Simulation summary

Cu2MoTi5 [I4/mmm], neutral titanium antisite on the molybdenum site, supercell of 32 atoms | DFT (PBEsol) | average DOS within approximately ±0.4 eV of the Fermi level: 1.324 states/eV per atom
VTi2HfN4 [P4mm], zirconium substituting for titanium (site 1 of 2), site fraction 1/8 | r2SCAN+D3(BJ)-ATM | average DOS within approximately ±0.4 eV of the Fermi level: 0.532 states/eV per atom
ZnAuCa4 [P4/mmm], neutral gold vacancy, supercell of 24 atoms | DFT (r2SCAN) | mean outward displacement of first-shell atoms from the defect site: 0.048 Å | maximum atomic displacement in the host lattice: 0.050 Å
TaWS3Se, P substituting for S (site 1 of 3) in a sheet, 1 in 18 | MACE-MPA-0 (machine-learned potential) | energy of substitution: 1.4 eV
Cd5SeTe4 [Imm2], (010) slab, d_slab = 11.3 Å | PBEsol+D3 | EA: 4.0 eV
AlIn5As3Sb3 [Pm], cadmium substituting for indium (site 4 of 5), site fraction 1/10 | DFT-LDA (remark: doubtful: it includes the strain energy of another functional's geometry) | energy of substitution: 0.6 eV
Nb3TiC2N2 [I4/mmm], neutral carbon antisite on the nitrogen site, 32-atom simulation cell, with respect to the elemental phases | PET-OMat-S (machine-learned potential) | formation energy: 0.9 eV
FeAsO4 [Pmn21], (100) slab, d_slab = 11.6 Å | DFT (PBEsol) (remark: not the ground state) | highest spin moment of any atom: 3.963 μ_B
Zn5Mg2O7 [C2/m], gallium substituting for zinc (site 1 of 3), site fraction 1/15 | DFT (PBEsol) (remark: doubtful) | energy of substitution: 0.5 eV
ZnCs2P2Se6 [P-1], arsenic substituting for selenium (site 1 of 6), site fraction 1/24 | N12 (remark: doubtful: it includes the strain energy of another functional's geometry) | energy of substitution: 1.6 eV
IrV8 [I4/mmm] | SevenNet-l3i5 (machine-learned potential) | ΔHf: -0.1 eV atom⁻¹
BiTl5Se4 [C2/m] | optB88-vdW | computed band gap Eg: 0.3 eV
Ba3Ga2 [P4/mbm], neutral Ba vacancy (15-fold site), 40-atom cell | r2SCAN+SOC | average DOS within approximately ±0.4 eV of the Fermi level: 1.105 states/eV per atom
Cu2AuPt9 [P4/mmm] | mBEEF | average DOS within approximately ±0.4 eV of the Fermi level: 0.848 states/eV per atom
Ti4TaC5 [I4/m], silicon substituting for carbon (next to 2 Ta and 4 Ti), site fraction 1/15 | r2SCAN+SOC (remark: doubtful: it includes the strain energy of another functional's geometry) | energy of substitution: 3.9 eV
Y3Pd2Al7 [R-3m] | PET-MAD-S 1.6 (machine-learned potential) | ΔHf: -0.8 eV atom⁻¹
Al2NiPtCo2 [P4mm], (110) slab, d_slab = 3.9 Å | DFT (r2SCAN) | magnetization M: 0.6 μ_B/atom
Zn4CdMgS2Se4 [P1] | DFT (r2SCAN) | computed band gap Eg: 2.0 eV
Ba2HfZrS6 [P4mm] | DFT (r2SCAN) | V/N: 25 A^3/atom
GeS2 [Fdd2], Sn substituting for Ge (site 1 of 2), 1 in 12 | hybrid DFT (HSE06) | unit cell dimension a: 10.98 Å | b: 23.04 Å | c lattice constant: 8.315 Å | average distance from the dopant site to its 4 nearest neighbors: 2.404 Å | change in cell volume per atom: 1.190 %
MoP [Pnma] | DFT (PBEsol) | V/N: 14 A^3/atom [lab value: MoP (P-6m2): volume = 14.35 Å³/atom (diffraction)]
Co3Si [Cmcm], (001) surface, 7.3 Å film | DFT (r2SCAN) | work function Φ: 4.7 eV
YZr2N3 [P-3m1], Hf substituting for Zr, 1 in 8 | r2SCAN+SOC | average DOS within approximately ±0.4 eV of the Fermi level: 0.276 states/eV per atom
LiNbO3-type ZnGeO3 [R3c], gallium substituting for germanium, site fraction 1/8 | hybrid DFT (HSE06) | computed electronic gap between occupied and empty levels: 0.000 eV
CdTe [Pnma], (110) surface, 7.9 Å film | hybrid DFT (HSE06) | ionization potential (IP): 5.7 eV [lab value: CdTe (F-43m): ionisation energy = 5.78 eV ((110) face, photothreshold)]
GaGe2Bi [I-42d], (110) slab, d_slab = 4.2 Å | WC | work function Φ: 4.3 eV
Pd8GaTe2 [P-1], (001) surface, 12.7 Å film | r2SCAN+SOC (remark: doubtful: it includes the strain energy of another functional's geometry) | specific surface energy: 0.8 J/m^2
MgTe [Pmmn], (010) slab, d_slab = 7.0 Å | DFT-LDA | ionization potential (IP): 5.8 eV
Co5B2Si [Fmmm], neutral boron vacancy, 32-atom simulation cell, with respect to the elemental phases | DFT (PBEsol) (remark: doubtful: it relaxed to a cell whose proportions differ from the given one's by over 8%) | formation energy: 1.4 eV
Pd3Hf [R-3m], (0001) slab, d_slab = 18.3 Å | hybrid DFT (HSE06) (remark: doubtful) | work function Φ: 4.8 eV
MnLaSbO6 [P312], (11-20) slab, d_slab = 10.2 Å | r2SCAN+rVV10 | highest spin moment of any atom: 2.808 μ_B
AgF3 [Im-3] | HISS | average DOS within approximately ±0.4 eV of the Fermi level: 0.191 states/eV per atom